Crystal & Space group & Case & Theory & Remark & Result & lab value \\
\hline
BaSnO3 & R-3c & - & DFT-LDA & doubtful & cell volume per atom 13.6 Å3/atom & BaSnO3 (Pm-3m): volume = 13.87 Å³/atom (diffraction) \\
cubic BaWO$_{3}$ & Pm$\bar{3}$m, No. 221 & - & MACE-MPA-0 (machine-learned potential) & without LO-TO splitting & maximum zone-center phonon frequency (no LO-TO splitting) 461 cm^-1 & - \\
orthorhombic TaWNb$_{2}$C$_{4}$ & Pmm2, No. 25 & - & HSE12s+SOC & - & mean density of states in a window of roughly ±0.2 eV centred on E$_{F}$ 0.486 states/eV per atom & - \\
BaSrCa2N8 & P2 & - & optB88-vdW & - & formation energy from the elements -0.73 eV per atom & - \\
tetragonal MgGa$_{2}$GeN$_{4}$ & I$\bar{4}$2m, No. 121 & - & GGA-PBEsol & - & elastic-constant Debye temperature T$_{D}$ 619.7 K & - \\
monoclinic ScAlN$_{2}$ & C2/m, No. 12 & - & HSE & - & cell volume per atom 11.5 Å3/atom & - \\
orthorhombic GaTaO$_{4}$ & Cmmm, No. 65 & +3% [010] uniaxial strain, lateral dimensions fixed & MS2 & - & strain-induced change in total energy 7.464 meV/atom; uniaxial stress (+ tensile, − compressive) 6.505 GPa & - \\
rhombohedral CsScSe$_{2}$ & R$\bar{3}$m, No. 166 & - & PET-OMAD-S (machine-learned potential) & - & cell volume per atom 28.0 Å3/atom & - \\